DFT results

At the optB88-vdW level, the (11-20) surface of Y2SSeH2 in P-3m1 (7.5 Å film) shows an E_vac − E_VBM of 5.41 eV.
According to DD-r2SCANH, a neutral Li interstitial in K2PdO2 in Cmc21 (30-atom cell) (remark: doubtful) has a calculated largest energy gap near the Fermi level of 2.766 eV.
At the EAM (force field) level, TiTaW2 in F-43m, No. 216 (remark: without LO-TO splitting) shows a top zone-centre optical mode of 266 cm^-1.
At the DFT-PBEsol level, the (100) surface of KTlCu2Cl4 in I222, No. 23 (11.0 Å thick film) shows a calculated band gap of 2.44 eV.
In the lab, RuB2 (Pmmn) shows a volume of 8.97 Å³/atom (diffraction). According to DFT (r2SCAN), orthorhombic ruthenium diboride has an average volume per atom of 9.0 Å³/atom.
At the r2SCAN+D3(BJ) level, the (010) surface of magnesium orthosilicate (Mg2SiO4) in Fddd, No. 70 (11.6 Å thick film) shows an E_vac − E_VBM of 7.60 eV.
At the DFT (r2SCAN) level, the (001) surface of potassium dichloroiodate (KICl2) in C2/c, No. 15 (17.3 Å thick film) shows an E_vac − E_VBM of 6.68 eV.
At the MS-PBEl level, S substituting for C in Hf3CP in Cmcm, No. 63 (1 of 6 replaced) (remark: doubtful: it includes the strain energy of another functional's geometry) shows an energy of substitution of -0.01 eV.
At the HSE12s level, the (010) surface of Ca2PF in Pmmn (4.2 Å film) shows an E_vac − E_VBM of 2.69 eV.
According to DFT-PBEsol, the (110) surface of TaPt4 in I4/m, No. 87 (13.3 Å thick film) has an average DOS within approximately ±0.2 eV of the Fermi level of 0.987 states/eV per atom.
At the optB88-vdW level, Mg4La2IrRh in Amm2, No. 38 shows an average DOS within approximately ±0.4 eV of the Fermi level of 0.657 states/eV per atom.
At the DFT (LDA) level, the (010) surface of YNbN2 in Pnma (6.5 Å film) shows a WF of 2.80 eV.
At the hybrid DFT (HSE06) level, ScAg3Zn8 in P3m1 shows an E_form of -0.13 eV atom⁻¹.
At the BLYP level, Ca3TaN3 in Cmcm, No. 63 shows a conduction-band effective mass of 0.75 mₑ.
At the DFT (r2SCAN) level, Pd substituting for Au in Ca2PtAu in P4/mmm, No. 123 (1 of 8 replaced) shows an energy of substitution of 0.21 eV.
According to DFT-PBEsol, a neutral Cu interstitial in LiRaFeF6 in P312 (27-atom cell) has a calculated largest energy gap near the Fermi level of 0.567 eV and a calculated ε(lowest unoccupied) − ε(highest occupied) of 0.000 eV.